Calculated properties

Crystal; Symmetry; Theory; Remark; Result; experimental value
hexagonal La2O3; P-3m1; r2SCAN meta-GGA; -; formation energy from the elements -3.70 eV atom⁻¹; formation enthalpy = -1794 kJ/mol (A-type)
orthorhombic TlHgCl3; Pnma; HSE06+D3; D3 may have made this false; "a-axis length 9.125 Å; b lattice parameter 4.304 Å; length of lattice vector c 14.132 Å"; a = 9.16, b = 4.355, c = 14.04 Å (powder X-ray diffraction, on the paper's own axes)